Computed values

CaBi$_{2}$Se$_{4}$ (space group P2/m, monoclinic) was studied in HSE06, where its volume equals 29.8 Å³ per atom. Experimentally, PbTeO3 (C2/c) has a volume of 17.79 Å³/atom (diffraction). Within r2SCAN, PbTeO3 (space group P41) is found to have a volume of 17.3 Å³ per atom. In experiments on CdAl2Se4 (I-4), the volume is 25.20 Å³/atom (diffraction). defect chalcopyrite CdAl$_{2}$Se$_{4}$ (space group I$\bar{4}$, tetragonal) was studied in r2SCAN+rVV10, where its volume equals 25.5 Å³ per atom. Within PBEsol, YZrRu$_{2}$ (space group P4/mmm, tetragonal) is found to have a volume of 17.9 Å³ per atom. Within r2SCAN, Hg$_{2}$SeS (space group P$\bar{4}$m2, tetragonal) is found to have a volume of 27.8 Å³ per atom. Experimentally, Hf3N4 (I-43d) has a volume of 10.75 Å³/atom (diffraction). Th3P4-type Hf$_{3}$N$_{4}$ was studied in r2SCANh, where its volume equals 10.7 Å³ per atom. Within r2SCAN+D4, Ag$_{2}$SiS$_{3}$ (space group P2$_{1}$/c, monoclinic) is found to have a volume of 21.0 Å³ per atom. Within r2SCAN, SrLaTa2O3N3 (space group Pc) is found to have a volume of 13.2 Å³ per atom. In experiments on CrP (Pnma), the volume is 12.47 Å³/atom (diffraction). MnP-type CrP (space group Pnma, orthorhombic) was studied in PBEsol, where its volume equals 11.7 Å³ per atom. Tb$_{2}$AgZn (space group P4/mmm, tetragonal) was studied in r2SCAN+rVV10, where its volume equals 22.7 Å³ per atom. La8Zn7C8Bi (space group Cm) was studied in r2SCAN, where its volume equals 20.9 Å³ per atom. In the lab, PrPO4 (P21/c) shows a volume of 12.30 Å³/atom (diffraction). Within r2SCAN+rVV10, PrPO4 (space group P21/c) is found to have a volume of 12.4 Å³ per atom. Within r2SCAN+rVV10, NaMo$_{3}$Te$_{3}$ (space group P6$_{3}$/m, hexagonal) is found to have a volume of 24.4 Å³ per atom. NpPd$_{5}$Al$_{2}$ (space group I4/mmm, tetragonal) was studied in r2SCAN, where its volume equals 16.1 Å³ per atom. Within r2SCAN, PtCd (space group P4/mmm, tetragonal) is found to have a volume of 17.0 Å³ per atom. Within r2SCAN+rVV10, Ca$_{4}$Sb$_{2}$Te (space group Fd$\bar{3}$m, cubic) is found to have a volume of 39.7 Å³ per atom. When KLi2BO3 (Pnma) is measured, the volume is 11.82 Å³/atom (diffraction). Within r2SCAN, KLi2BO3 (space group Pnma) is found to have a volume of 11.6 Å³ per atom. Within PBEsol, HoPtIn (space group P$\bar{6}$2m, hexagonal) is found to have a volume of 20.8 Å³ per atom. Within r2SCAN, WPd$_{3}$ (space group Pmmm, orthorhombic) is found to have a volume of 14.9 Å³ per atom. Sc4HfN4 (space group C2/m) was studied in r2SCAN, where its volume equals 12.8 Å³ per atom. MgNi$_{4}$O$_{8}$ (space group R3m, rhombohedral) was studied in r2SCAN+U, where its volume equals 10.2 Å³ per atom. CdSiN$_{2}$ (space group Pna2$_{1}$, orthorhombic) was studied in HSE06, where its volume equals 11.8 Å³ per atom. Within r2SCANh, Zn$_{8}$Ge$_{8}$Te$_{7}$SeO$_{48}$ (space group P312, trigonal) is found to have a volume of 10.6 Å³ per atom. Within r2SCAN+rVV10, AgAl$_{15}$Bi$_{8}$As$_{8}$ (space group C2, monoclinic) is found to have a volume of 26.9 Å³ per atom. Within HSE06, clinopyroxene SrCoGe$_{2}$O$_{6}$ is found to have a volume of 12.7 Å³ per atom. Y(TeO3)F (space group P21/m) was studied in r2SCAN, where its volume equals 17.6 Å³ per atom. BaRhAl4 (space group Pmma) was studied in r2SCAN, where its volume equals 21.6 Å³ per atom. Within r2SCAN+rVV10, Ge$_{4}$As$_{2}$Te$_{7}$ (space group R$\bar{3}$m, rhombohedral) is found to have a volume of 27.1 Å³ per atom. Bi$_{4}$Sb$_{2}$Te$_{3}$ (space group P$\bar{3}$m1, trigonal) was studied in rev-vdW-DF2, where its volume equals 33.6 Å³ per atom. CrPt$_{5}$ (space group Cmmm, orthorhombic) was studied in r2SCAN, where its volume equals 15.0 Å³ per atom. Na2CdCl4 (space group Pbam) was studied in r2SCAN, where its volume equals 23.6 Å³ per atom. Sc$_{16}$RuMo$_{7}$O$_{48}$ (space group Fmmm, orthorhombic) was studied in r2SCAN, where its volume equals 11.7 Å³ per atom.